Computed values

Within HSE06, LaWN3 in P21/m (on the lattice of YWN3) is found to have a calculated smallest direct gap of 2.147 eV. Measurements on unstrained LaWN3 (R3c) find a smallest direct gap of 2.2 eV (powder). Within r2SCAN+D3(BJ), In3Ga5Se5S3 in P3m1 (remark: without LO-TO splitting) is found to have a highest zone-center phonon frequency of 321 cm-1. LaNiGe in #187 was studied in HISS+SOC, where its density of states within about 0.2 eV of the Fermi level equals 0.529 states/eV per atom and its mean Fermi velocity equals 5.023 10⁵ m/s. Within r2SCAN, Ge2Si7C in #160 is found to have a calculated band gap of 0.0 eV.